SrY2O4 (Pnma); G0W0@r2SCAN; computed E$_{g}$ (G0W0) 6.07 eV; vs experimental value: band gap = 6.1 eV (vacuum-ultraviolet reflectance)
AlDy$_{2}$S (#63); r²SCAN; cell volume per atom 22.8 Å^3/atom
Nb3GaC (Cmcm), (011) surface; r²SCAN; workfunction 3.95 eV
β-ZrNI; optB86b-vdW; cell volume per atom 21.0 Å^3/atom